AlNi2W [#225], external pressure of 4 GPa
functional: DFT-PBE
density of electronic states g(E) within roughly 0.2 eV on either side of the Fermi level: 0.653 states/eV per atom

Ge2SSe, freestanding sheet, ε_biax = +1% in plane
functional: DFT-PBE
m_h* (harmonic average over directions): 0.204 m0

As4Ga5P [#82], ε_biax = +0.75% in the (001) plane
functional: WC
strain energy: 0.884 meV/atom
mean in-plane stress σ_∥ (positive = tensile): 0.856 GPa

CuRh [#187], ε_biax = -2% in the (0001) plane
functional: revPBE
remark: doubtful
total magnetic moment per atom: 0.00 μB/atom

AlTaW [#187]
functional: WC
electronic DOS g(E_F): 0.620 states/eV per atom
mean Fermi speed: 4.922 10⁵ m/s

O2Ti [#154], ε_biax = -1.5% in the (0001) plane
functional: rigid-ion Morse (force field)
atomic volume: 18.7 A^3/atom
lab value: unstrained O2Ti (P42/mnm): volume 10.41 Å³/atom (diffraction)

MnI2, sheet
functional: PBE+D2
remark: not the ground state
maximum spin magnetic moment on a single atom: 4.152 μ_B

rocksalt ClRb [#225]
functional: DFT-PBE
m_e*: 0.44 m0
lab value: electron mass 1 m_e (polaron mass, low magnetic field, approximate, cyclotron resonance)

GeN4Si2 [#11], under uniaxial strain of +2.4% in the [001] direction
functional: GFN1-xTB (tight binding)
atomic volume: 11.9 A^3/atom

AuCoSn2 [#156], ε_biax = +1.5% in the (0001) plane
functional: PET-MAD-S 1.6 (machine-learned potential)
atomic volume: 19.9 A^3/atom

OSZn2 [#8], [001]–[100] shear strain: +1.5%
functional: HSE06@PBE
computed electronic band gap: 2.66 eV
lab value: ZnO0.5S0.5 (alloy): band gap 2.6 eV (films by pulsed laser deposition and ALD)

α-GeTe, ε_biax = +2% in the (0001) plane
functional: DFT-PBE
remark: without LO-TO splitting
ω_max(Γ): 131 cm^-1
lab value: unstrained GeTe (R3m): highest zone-centre phonon 123 cm⁻¹ (Raman)

NaSb [P63/mmc], started as NiAs type
functional: DFT-PBEsol
atomic volume: 27.8 A^3/atom
lab value: NaSb (P21/c): volume 29.80 Å³/atom (diffraction)

rocksalt SY [#225]
functional: optB88-vdW
density of electronic states g(E) within roughly 0.2 eV on either side of the Fermi level: 0.443 states/eV per atom
mean Fermi speed: 9.067 10⁵ m/s
G_VRH: 45.87 GPa
Hill-averaged Young's modulus: 119.3 GPa
second-order elastic constant C11: 250.8 GPa
second-order elastic constant C12: 24.57 GPa
lab value: shear modulus 48.88 GPa (NaCl type, polycrystal), Young's modulus 125.5 GPa (single crystal, isotropic average of ultrasonic single-crystal elastic constants), C11 250 GPa, C12 20 GPa

Li6CS [P-6m2], +3% biaxial strain in the (0001) plane, other dimensions held
functional: AM05
density of electronic states g(E) within roughly 0.2 eV on either side of the Fermi level: 0.101 states/eV per atom
strain energy: 7.266 meV/atom
mean in-plane stress σ_∥ (positive = tensile): 2.998 GPa

AlInSb2 [#115], under uniaxial strain of +1.6% in the [001] direction
functional: DFT-PBE
atomic volume: 33.6 A^3/atom